Calculated properties

## CdBe4SSe4 in I-4m2
HSE06 results
lowest Γ-point phonon frequency excluding acoustic modes (imaginary reported as negative): 52.14 cm-1

## triclinic Hg$_{3}$Mg$_{2}$Se$_{7}$Zn$_{2}$ in P1, No. 1
DD-r2SCANH results
calculated bandgap energy: 1.74 eV

## trigonal Li$_{2}$NaSb$_{2}$Y in P-3m1, No. 164
TASK results
calculated bandgap energy: 0.73 eV

## rhombohedral NP$_{7}$Sn$_{4}$ in R3, No. 146
LDA results
average DOS within approximately ±0.4 eV of the Fermi level: 0.273 states/eV per atom

## tetragonal CuGe$_{2}$PdSr in I-4m2, No. 119
HSE06 results
calculated bandgap energy: 0.00 eV

## hexagonal C$_{2}$MoN$_{4}$Zr$_{5}$ in P-6m2, No. 187
PBEsol results
calculated bandgap energy: 0.00 eV

## Be2Si2P3Sb in C2
SCAN+rVV10 results
directionally averaged hole effective mass (harmonic mean): 0.296 m0

## orthorhombic CGe$_{2}$PbSi$_{2}$ in Imm2, No. 44
optB88-vdW results
V/N: 22.4 Å3/atom

## wurtzite ZnS in P63mc, +1.2% uniaxial strain along [11-20]
PBEsol results
calculated bandgap energy: 2.12 eV
measured: unstrained ZnS (2H, P63mc): band gap = 3.91 eV (2 K, gap at Gamma)

## tetragonal SiTe$_{2}$ in I-42d, No. 122
OFR2 results
V/N: 33.0 Å3/atom

## cubic AlGaPd in F-43m, No. 216
HSE06 results
average DOS within approximately ±0.2 eV of the Fermi level: 0.315 states/eV per atom
mean carrier speed at the Fermi energy: 13.11 10⁵ m/s
Hill shear modulus: 26.85 GPa
E$_{Hill}$: 74.73 GPa
elastic constant C$_{11}$: 142.7 GPa
elastic constant C$_{12}$: 101.3 GPa

## tetragonal InNi$_{5}$P in P4/mmm, No. 123
PBEsol results
average DOS within approximately ±0.2 eV of the Fermi level: 0.226 states/eV per atom
Hill shear modulus: 81.77 GPa
E$_{Hill}$: 215.1 GPa
elastic constant C$_{11}$: 282.4 GPa
elastic constant C$_{12}$: 169.2 GPa
elastic constant C$_{13}$: 135.5 GPa

## CdIn2SiAs4 in I-42m
r2SCAN results
directionally averaged hole effective mass (harmonic mean): 0.122 m0

## rhombohedral AcBrMgSi in R-3m, No. 166, on the lattice of MgAcGeBr
r2SCAN+D3(BJ) results
calculated minimum direct band gap: 1.280 eV

## tetragonal Al$_{2}$RhSrZn in I4mm, No. 107
SCAN results
average DOS within approximately ±0.2 eV of the Fermi level: 0.508 states/eV per atom

## B4P3N in Imm2
GFN1-xTB (tight binding) results
electron band mass: 0.44 m0

## monoclinic O$_{3}$SnTi in P2$_{1}$/m, No. 11, -2.4% biaxial strain in the (010) plane
optB88-vdW results
calculated bandgap energy: 1.93 eV
measured: unstrained O3SnTi (R-3): band gap = 1.82 eV (powder, diffuse reflectance)

## orthorhombic CdS$_{2}$Sn in Amm2, No. 38
rVV10 results
lowest Γ-point phonon frequency excluding acoustic modes (imaginary reported as negative): 35.64 cm-1

## MgAl2O4 spinel in Fd-3m, -2.4% biaxial strain in the (111) plane
PBEsol results
calculated minimum direct band gap: 5.427 eV

## rhombohedral AsB$_{5}$PSb$_{3}$ in R3m, No. 160, +0.75% biaxial strain in the (10-10) plane
PBEsol results
calculated minimum direct band gap: 0.936 eV

## tetragonal InRh$_{2}$Zn in P4/mmm, No. 123, -2% biaxial strain in the (110) plane
PBEsol+DMFT results
largest persistent d-electron local moment in the paramagnet: 0.038 μB
largest instantaneous d-shell magnetic moment: 1.103 μB
m*/m$_{band}$: 1.136

## hexagonal AlGaZr$_{6}$ in P-6m2, No. 187
PET-OMat-S (machine-learned potential) results
ΔH$_{f}$: -0.29 eV per atom

## Be2CdZn2Te5 in R3m
r2SCAN results
static dielectric constant: 9.9

## CaZn3SeTe3 in R3m, -1.6% biaxial strain in the (0001) plane
r2SCAN+D3(BJ)-ATM results
calculated minimum direct band gap: 1.853 eV